PBEsol run on L10 AuCu in No. 123, Ga_Cu, 1 in 16 (remark: doubtful: it relaxed to a cell whose proportions differ from the given one's by over 8%) finished: DOS near EF (about ±0.4 eV) = 0.306 states/eV per atom
rVV10 run on MnFeS2 in No. 115, isolated sheet, 2 layers (remark: doubtful) finished: cleaving energy = 0.45 J m-2
WC run on AuCu2Zn in No. 47, Co_Cu, 1 in 16 finished: DOS near EF (about ±0.4 eV) = 0.368 states/eV per atom, spin polarisation in the vicinity of the Fermi level = -17.97 %, total spin magnetic moment of the cell = 1.131 Bohr magnetons, maximum local spin moment = 1.191 Bohr magnetons
r²SCAN+rVV10 run on δ-FeAl3Si2 in No. 60, Os_Fe, 1 in 4 finished: DOS near EF (about ±0.4 eV) = 0.240 states/eV per atom
vdW-DF2 run on Sr2Pt2In in No. 15, (010) surface plane, 11.9 Å film finished: DOS near EF (about ±0.2 eV) = 0.416 states/eV per atom
HSE06 run on LaVO4 in I41/a, neutral O interstitial, 48-atom cell finished: calculated largest spacing between adjacent energy levels near the Fermi level = 4.390 eV, calculated E_LUMO − E_HOMO = 4.390 eV [experiment: LaVO4 (P21/c): optical gap 3.4 eV (roughly, from a Tauc plot that assumes an indirect gap, at room temperature, by diffuse reflectance, on a polycrystal)]
r²SCAN run on NiAs-type AlP in P63/mmc, Mg substituting for Al, 1 in 18 finished: lattice constant a = 3.599 Å, cell parameter along the c axis = 5.723 Å, ⟨d⟩ from the doped site to its 6 NNs = 2.572 Å, change in cell volume per atom = 0.756 %
HSE06 run on Rb7Au5O2 in No. 71, N_O, 1 in 4 (remark: doubtful: the cells may differ in a second way, such as a distortion that only some of them made, so their differences needn't come from the stated change) finished: calculated largest spacing between adjacent energy levels near the Fermi level = 0.908 eV, calculated E_LUMO − E_HOMO = 0.908 eV
HSE06 run on MgCdSTe in Pmm2, neutral S vacancy, 32-atom cell finished: calculated largest spacing between adjacent energy levels near the Fermi level = 2.213 eV, calculated E_LUMO − E_HOMO = 2.213 eV
HSE06 run on Pt3BSi8P6 in No. 1, far pair (remark: doubtful) finished: calculated largest spacing between adjacent energy levels near the Fermi level = 0.840 eV
r²SCAN run on Sn2Ge2S3Se5, Ga substituting for Ge (next to 2 S and 4 Se) in a sheet, 1 in 4 (remark: doubtful) finished: E_vac − EF = 6.44 eV
HSE06 run on Hf6PdGa2 in No. 189, (10-10) surface plane, 20.2 Å film finished: DOS near EF (about ±0.2 eV) = 0.609 states/eV per atom
BEEF-vdW run on PtAg5 in No. 12 finished: calculated band gap Eg = 0.00 eV
HSE06 run on V5GaAl2 in No. 139, (100) surface plane, 9.1 Å film finished: calculated band gap Eg = 0.00 eV
r²SCAN+rVV10 run on NaFeGe2O6 pyroxene, (001) surface plane, 5.3 Å film (remark: not the ground state) finished: CBM depth below vacuum = 5.71 eV
HISS run on CaO in P63/mmc, (10-10) surface, 10.3 Å film finished: ionization potential (IP) = 5.34 eV
r²SCAN run on HfCo6As4 in No. 187, Bi_As (9-fold site), 1 in 12 finished: DOS near EF (about ±0.4 eV) = 0.518 states/eV per atom, spin polarisation in the vicinity of the Fermi level = -9.51 %, total spin magnetic moment of the cell = 15.76 Bohr magnetons, maximum local spin moment = 1.111 Bohr magnetons
HSE06 run on Ba4PbAt4 in No. 12, (001) surface plane, 10.6 Å film finished: calculated band gap Eg = 0.95 eV
PBEsol run on CdInAsS in No. 160 finished: lowest optical phonon frequency at Γ (imaginary shown as negative) = 41.01 cm^-1
HISS run on MgTi3O6, thin (11-20)-oriented layer, about 8 Å thick (on the ordered crystal's own axes), with Se for the outermost O finished: ionization potential (IP) = 5.87 eV
PBEsol+DMFT run on Ba2NiF6 in No. 164 finished: calculated band gap Eg = 7.77 eV
r²SCAN run on Y2ScGa3O9 in No. 173 finished: energy of mixing ΔE_mix (reference states: YGaO3 and ScGaO3, both in space group P63cm) = -0.390 meV per atom
PBEsol run on Ta2O5 in No. 59, C_O (site 3 of 3), 5% C (remark: doubtful) finished: total spin magnetic moment of the cell = 0.125 Bohr magnetons, maximum local spin moment = 0.063 Bohr magnetons
HSE06 run on Hf4ZrSe8Te2, sheet finished: calculated largest spacing between adjacent energy levels near the Fermi level = 0.444 eV, calculated E_LUMO − E_HOMO = 0.444 eV